First-principles data

PBEsol+DMFT run on Mn3Ni2 (space group P4/mmm) finished: maximum PM-phase persistent d-shell moment = 3.519 Bohr magnetons, max. d-shell μ_inst = 3.678 Bohr magnetons
GGA-PBEsol run on tetragonal HfPtO4 (space group No. 109) finished: m_e* = 0.99 m_0
MGGAC run on tetragonal In4NP2As (space group No. 115) finished: hole effective mass (harmonic mean over directions) = 0.147 m_0
r2SCAN+rVV10 run on triclinic ordered YAl0.5In0.5Cl4 (space group No. 2) finished: atomic volume = 27.9 Å³/atom
HSE run on Ga2S2Se (space group Cc), -1% biaxial strain in the (001) plane finished: calculated direct band gap = 2.786 eV, energy relative to the unstrained structure = 0.893 meV atom⁻¹, ⟨σ_∥⟩ (tension positive) = -0.627 GPa
WC run on AlGaV2O8 (space group C2/m) finished: calculated band-gap energy = 3.10 eV
PET-OMAD-S (machine-learned potential) run on orthorhombic ordered Sn0.2Ge0.6Si0.2 (space group No. 44) finished: B_0 = 61 GPa
r2SCAN+SOC run on CuAl2-type Ta2Ni (space group I4/mcm), +1% biaxial strain in the (100) plane finished: atomic volume = 15.6 Å³/atom [experimental value: unstrained Ta2Ni (I4/mcm): volume 15.69 Å³/atom (diffraction)]
GGA-PBEsol run on tetragonal Hf2TiSiO8 (space group No. 119) finished: min. optical phonon freq. at Γ (imag. as negative) = 113.6 cm^-1, κ_l,avg (300 K) = 5.321 W/m·K, lattice thermal conductivity perpendicular to the c axis at 300 K = 5.182 W/m·K, lattice contribution to the c-axis thermal conductivity at 300 K = 5.600 W/m·K, isotropic average of the lattice thermal conductivity tensor at 300 K in the absence of isotopic disorder = 5.334 W/m·K
HSE run on W4Ru (space group I4/mmm) finished: density of states within about 0.2 eV of the Fermi energy = 0.919 states/eV per atom
GGA-PBEsol run on tetragonal Sc3NiCu2 (space group No. 123) finished: density of states within about 0.2 eV of the Fermi energy = 0.734 states/eV per atom, Voigt–Reuss–Hill shear modulus = 44.75 GPa, VRH-averaged elastic modulus E = 117.6 GPa, stiffness matrix element C11 = 154.8 GPa, stiffness matrix element C12 = 82.78 GPa, stiffness matrix element C13 = 80.14 GPa
HSE run on orthorhombic Y2Ir2Cu (space group No. 71) finished: calculated band-gap energy = 0.00 eV
r²SCAN run on Ga4BP5 (space group I-4m2) finished: lattice parameter a = 3.706 angstrom, length of lattice vector c = 26.79 angstrom, density = 4.014 g/cm³, average nearest-neighbour interatomic distance = 2.268 angstrom
r²SCAN run on trigonal ordered Ba0.5Sr0.5SeO4 (space group No. 164) finished: E_form = -1.80 eV per atom
TASK run on tetragonal MgInGaTe4 (space group No. 82) finished: hole effective mass (harmonic mean over directions) = 0.325 m_0
r2SCAN+SOC run on trigonal SrMgAu2Ga2 (space group No. 164) finished: density of states within about 0.2 eV of the Fermi energy = 0.332 states/eV per atom